Q: What does r2SCAN+D3(BJ) give for Br2 Cl4 H1 Os1 in C2/m ((100) biaxial strain, ε = -2%)?
A: The volume is 23.8 Å³ per atom.

Task: estimate the PET-OMat-S (machine-learned potential) result for Cl3 I1 In2 Rb1 Tl1 in Pm.
Answer: volume 39.1 Å³ per atom

Q: What does DFT-PBEsol give for Mg3HgS3Se in Amm2?
A: The volume is 24.1 Å³ per atom.

Q: What does DFT-HSE06 give for Ca2 In1 in Cmcm (at a pressure of 1.5 GPa)?
A: The volume is 31.1 Å³ per atom.
Measurements on Ca2 In1 (Pnma) at ambient pressure find a volume of 32.53 Å³/atom (diffraction).

Q: What does DFT-PBEsol give for Ge11 Si1 Sn2 in R3m?
A: The volume is 24.2 Å³ per atom.

Q: What does HSE12 give for MnTiSb2 in P-3m1?
A: The volume is 22.4 Å³ per atom.

Q: What does r2SCAN+rVV10 give for Co1 Mo1 Ti3 V3 in R3̄?
A: The volume is 14.2 Å³ per atom.

Task: estimate the DFT-r2SCAN result for MnNi2 in P21/m (-3% uniaxial strain along [100]).
Answer: volume 11.2 Å³ per atom

Task: estimate the PET-MAD-S 1.6 (machine-learned potential) result for O6 Ta2 Zn1 in C2 ((001) biaxial strain, ε = -1.2%).
Answer: volume 12.2 Å³ per atom
As measured, unstrained O6 Ta2 Zn1 (Pbcn) has a volume of 11.32 Å³/atom (diffraction).

Task: estimate the DFT-HSE06 result for F1 Ni1 O2 in C222₁.
Answer: volume 9.7 Å³ per atom

Q: What does SevenNet-l3i5 (machine-learned potential) give for Al2 Ti1 W5 in P4̄m2?
A: The volume is 15.7 Å³ per atom.

Q: What does r2SCAN+D3(BJ) give for C₃H₁₂GaN in R3m?
A: The volume is 9.2 Å³ per atom.
Experimentally, it has a volume of 9.78 Å³/atom (150 K, diffraction).